* ZnSiAsP (I2_12_12_1, #24), 1 + 1 superlattice: DFT-HSE06 volume 20.3 A^3/atom
* TaPd2Ni (I4/mmm, #139): DFT-r2SCAN density ρ 13.18 g/cm3, average nearest-neighbor distance 2.687 Å, lattice parameter a 3.800 Å, length of lattice vector c 7.896 Å, average distance between Pd and its 12 nearest neighbours 2.722 Å
* Fe3Co3Ni2 (P2/c), 2 + 2 superlattice: DFT (LDA) (remark: doubtful: it includes the strain energy of another functional's geometry) formation enthalpy 0.03 eV per atom
* Cs2Au2TeSe (Amm2), 1 + 1 superlattice: DFT-PBEsol volume 38.4 A^3/atom
* MoWRhCo (Pmmm, #47), 2 + 2 superlattice: DFT-r2SCAN (remark: doubtful: differences from other cells or methods may come from unequal k-meshes, smearings or other settings) N(E) within ~0.4 eV of EF 0.669 states/eV per atom
* SrCuAlN (P4/nmm): HSE12s theoretical bandgap energy 0.00 eV
* Ta2Pd (I4/mcm, #140): DFT-PBEsol formation enthalpy -0.11 eV per atom
* Ta2AsP (Cm): DFT-r2SCAN formation enthalpy -0.82 eV per atom
* Mo2Pd3Au3 (Pmmm, #47), 1 + 1 superlattice: DFT-r2SCAN N(E) within ~0.4 eV of EF 1.090 states/eV per atom
* Cu2AlGaO4 (P-3m1), 1 + 1 superlattice: LDA+U theoretical bandgap energy 1.69 eV; vs expt.: CuAl0.5Ga0.5O2 (alloy, R-3m): band gap = 2.84 eV (optical absorption)
* CaRu2Ni3 (P6/mmm): OFR2 magnetization M 0.51 Bohr magnetons per atom
* Cr2TiTe2Se2 (Cm, #8), 1 + 1 superlattice: DFT-PBEsol volume 21.0 A^3/atom
* orthorhombic perovskite KNbO3: DFT-r2SCAN volume 13.0 A^3/atom; vs expt.: volume = 12.94 Å³/atom (diffraction)
* TaAg (Cmme): vdW-DF2 theoretical bandgap energy 0.00 eV
* AgFeCl3I (P1, #1): DD-RSH-CAM magnetization M 0.83 Bohr magnetons per atom
* Ti2TaWMo2Co2 (Pmm2, #25), 2 + 2 superlattice: MACE-MPA-0 (machine-learned potential) formation enthalpy -0.04 eV per atom
* rock-salt VN (Fm-3m): DFT-r2SCAN N(E) within ~0.4 eV of EF 0.846 states/eV per atom
* MgTaPt2 (P4/mmm, #123): TPSS theoretical bandgap energy 0.00 eV
* HfTiInAl (P4mm, #99): DFT (LDA) N(E) within ~0.4 eV of EF 0.786 states/eV per atom
* Ag2AlGaO4 (R-3m, #166), 2 + 2 superlattice: DFT-HSE06 theoretical bandgap energy 2.33 eV
* beta-PbO: GLLB-SC theoretical bandgap energy 3.84 eV; vs expt.: band gap = 2.8 eV (massicot (β), approximate value)
* HfBi2 (P4/nmm): DFT-r2SCAN density ρ 12.20 g/cm3, average nearest-neighbor distance 3.077 Å, lattice parameter a 4.306 Å, length of lattice vector c 8.756 Å, average distance between Bi and its 5 nearest neighbours 3.124 Å
* MgMnSe2 (P4/mmm, #123), 3 + 3 superlattice: MVS (remark: not the ground state) largest local magnetic moment (spin contribution) 4.511 Bohr magnetons
* K2ZrTiO6 (P2/m, #10), 2 + 2 superlattice: DFT-PBEsol volume 13.2 A^3/atom